Computed values

r²SCAN run on PbO, atomically thin sheet finished: ionization energy = 4.9 eV
GGA-PBE run on monoclinic VW2MoSi8 [P2/m, No. 10] finished: volume = 14 Å³/atom
EAM (force field) run on tetragonal CoNiCu [I4mm, No. 107] finished: elastic constant C44 = 104.3 GPa, Poisson's ratio (Hill average) = 0.304, longitudinal speed of sound in a polycrystal = 5.316 km/s, transverse speed of sound in a polycrystal = 2.821 km/s, elastic Debye temperature = 418.6 K
GGA-PBEsol run on tetragonal WRuN [P4/nmm, No. 129], +2.4% strain along the [100] axis, no transverse cell relaxation finished: density of states within about 0.2 eV of the Fermi level = 0.712 states/eV per atom, energy relative to the unstrained cell = 12.66 meV/atom, uniaxial stress, positive in tension = 14.33 GPa
revTPSS run on tetragonal SnO [P4/nmm, No. 129], using the PbO cell parameters finished: calculated band gap = 1.0 eV; vs experiment: unstrained SnO (P4/nmm): band gap 0.7 eV (indirect, optical absorption)
PBE+D3 run on diamond (C), (001) in-plane biaxial strain of -3% finished: volume = 5 Å³/atom; vs experiment: unstrained C (Fd-3m): volume 5.67 Å³/atom (323 K, diffraction)
GGA-PBEsol run on trigonal InAlSb2 [P3m1, No. 156], (0001) in-plane biaxial strain of -0.5% finished: mean electron mass = 0.04 m_e
DFT-LDA run on Pt2PdNiSi4 [Pm], -1.5% biaxial strain in the (010) plane finished: volume = 14 Å³/atom